Computed values

Formula & Space group & Case & Method & Remark & Volume [Å³/atom] & experimental value \\
\hline
BaAu2AlSn & P4/nmm & - & PBEsol & - & 23.9 & - \\
NiGeF4 & C2/c & pressure: 3 GPa & MACE-MPA-0 (machine-learned potential) & - & 12.8 & - \\
Mg2MnWO6 & P21/c & alternating spin-up and spin-down (001) planes & PBEsol & - & 10.4 & - \\
Ca2MnBiO6 & C2/m & - & PBEsol & - & 12.3 & - \\
spinel ZnGa2O4 & Fd-3m & +1.6% uniaxial deformation along [001] & GFN1-xTB (tight binding) & - & 11.7 & - \\
CeNiCd & P-62m & - & r2SCAN+rVV10 & - & 20.0 & - \\
NbWPtCu & Pmm2 & - & LDA & - & 14.5 & - \\
Mo2Fe3Co & P63/mmc & - & MACE-MPA-0 (machine-learned potential) & - & 12.2 & - \\
Ni3Se4 & Fd-3m & +0.5% (001) biaxial strain & PET-OMat-S (machine-learned potential) & - & 17.8 & unstrained Ni3Se4 (C2/m): volume = 16.79 Å³/atom (diffraction) \\
V2GaS4 & I41/amd & -2% uniaxial deformation along [110] & PET-OMat-S (machine-learned potential) & - & 18.4 & - \\
Cu3VSe2Te2 & Cmm2 & Cmm2-type ordering & r2SCAN & - & 23.7 & - \\
Tl4MnHfF12 & R-3m & pressure: 6 GPa & vdW-DF-cx & - & 14.6 & - \\
TaSn2SSe5 & P3m1 & -1.5% (0001) biaxial strain & rev-vdW-DF2 & - & 23.8 & - \\
C4H4N8 & P21/c & pressure: 1.5 GPa & HSE06+D3 & - & 9.6 & C4H4N8 (P21/c) at ambient pressure: volume = 10.52 Å³/atom (293 K, diffraction) \\
PbSb2O6 & P-31m & at 2.5 GPa & r2SCAN & - & 14.3 & PbSb2O6 (P-31m) at ambient pressure: volume = 14.49 Å³/atom (diffraction) \\
Fe6InSb & P4/mmm & +1.2% (001) biaxial strain & HSE12 & doubtful & 15.0 & - \\